First-principles data

Task: estimate the r2SCANh result for BaSiO3 (R-3m).
Answer: theoretical VBM–CBM gap 5.32 eV

Task: estimate the HISS result for the (110) surface of CaLa2Pt2PdSn3 (Amm2) (7.9 Å film).
Answer: theoretical VBM–CBM gap 0.00 eV

Q: What does r2SCAN meta-GGA give for monoclinic Nb₅VMo₆Si₄ (C2, monoclinic)?
A: The theoretical VBM–CBM gap is 0.00 eV.

Q: What does HSE06 hybrid DFT give for a (1 0 0)-oriented surface of tetragonal Au₅Ag₄ (I4/mmm, tetragonal) (4.3 Å thick film)?
A: The theoretical VBM–CBM gap is 0.00 eV.

Experimentally, YNbO4 (C2/c) has an optical gap of 4.4 eV (at an unstated temperature, from Tauc plots of transmittance, on a single crystal).
Q: What does HSE06 hybrid DFT give for the (101) surface of tetragonal YNbO4 (I41/a) (9.3 Å film) (remark: doubtful: the cells may differ in a second way, such as a distortion that only some of them made, so their differences needn't come from the stated change)?
A: The theoretical VBM–CBM gap is 5.31 eV.

Q: What does HSE06 hybrid DFT give for orthorhombic Cu₂SiS₂Se (Imm2, orthorhombic)?
A: The theoretical VBM–CBM gap is 1.37 eV.

Task: estimate the DFT (PBEsol) result for a (0 1 0)-oriented surface of orthorhombic Mn₂GeO₄ (Pbam, orthorhombic) (13.9 Å thick film) (remark: not the ground state).
Answer: theoretical VBM–CBM gap 0.00 eV

Q: What does sX-LDA give for a (112̄0)-oriented surface of trigonal SrGa₂Si₂ (P3̄m1, trigonal) (8.4 Å thick film) (remark: doubtful: the gap is so narrow that the bands may be crossed or inverted)?
A: The theoretical VBM–CBM gap is 0.13 eV.

Task: estimate the HSEsol result for a (001) film of NaSbS2 (about 11 Å thick).
Answer: theoretical VBM–CBM gap 0.80 eV

Task: estimate the r2SCAN meta-GGA result for tetragonal Pt₈CuAg₃ (P4̄m2, tetragonal).
Answer: theoretical VBM–CBM gap 0.00 eV

When bulk SrCrO4 (P21/c) is measured, the band gap is 2.44 eV.
Q: What does HSE06 hybrid DFT give for the (001) surface of SrCrO4 (I41/a) (6.1 Å film)?
A: The theoretical VBM–CBM gap is 4.25 eV.

Task: estimate the HISS result for a (101̄1) surface slab of Mg₂LaAs₂ (roughly 10 angstroms thick, using the ordered phase's crystallographic axes, outermost arsenic atoms replaced by antimony).
Answer: theoretical VBM–CBM gap 0.00 eV

Task: estimate the HSE06 hybrid DFT result for a (1 1 0)-oriented surface of tetragonal Y₃NbRu₄ (P4/mmm, tetragonal) (4.6 Å thick film).
Answer: theoretical VBM–CBM gap 0.00 eV

Task: estimate the r2SCAN meta-GGA result for trigonal HfZrBiSb (P3̄m1, trigonal).
Answer: theoretical VBM–CBM gap 0.00 eV

Q: What does HSEsol give for a (112̄0)-oriented surface of trigonal SrRuAlO₆ (P312, trigonal) (5.0 Å thick film)?
A: The theoretical VBM–CBM gap is 1.02 eV.

In experiments on bulk Co3Si (phase not stated), the band gap is 0 eV (metallic, no gap).
Task: estimate the HSE06 hybrid DFT result for a (1 0 0)-oriented surface of orthorhombic Co₃Si (Pmmn, orthorhombic) (5.9 Å thick film).
Answer: theoretical VBM–CBM gap 0.00 eV